delafossite AgFeO2 (R-3m); r²SCANh; average volume per atom 12.3 A^3/atom; vs measured: volume 12.39 Å³/atom (diffraction)
SnCuAg2S4 (I-42m, no. 121); r²SCAN+rVV10; average volume per atom 21.7 A^3/atom
ZnTbPO (R-3m, no. 166); HSE06+D3; average volume per atom 16.0 A^3/atom
TlAs3O8 (P-3); HSE; average volume per atom 15.2 A^3/atom
orthorhombic Cu2BaSe2; r²SCAN; average volume per atom 21.7 A^3/atom; vs measured: volume 21.75 Å³/atom (diffraction)
Sn2Li2S3 (C2/m, no. 12); r²SCAN+rVV10; average volume per atom 21.3 A^3/atom
Al3Cr (I4/mmm, no. 139), nonmagnetic calculation; r²SCAN; average volume per atom 13.9 A^3/atom
Sn4Ni15V (P4/mmm, no. 123); r²SCAN; average volume per atom 12.2 A^3/atom
BaGeTeO6 (P312, no. 149); r²SCAN+rVV10; average volume per atom 14.5 A^3/atom
MnSbSe4 (C2/m, no. 12); optB86b-vdW; average volume per atom 23.6 A^3/atom
ScNiB2 (Pnma); r²SCAN; average volume per atom 10.3 A^3/atom
CdAsP (I212121); r²SCAN; average volume per atom 23.9 A^3/atom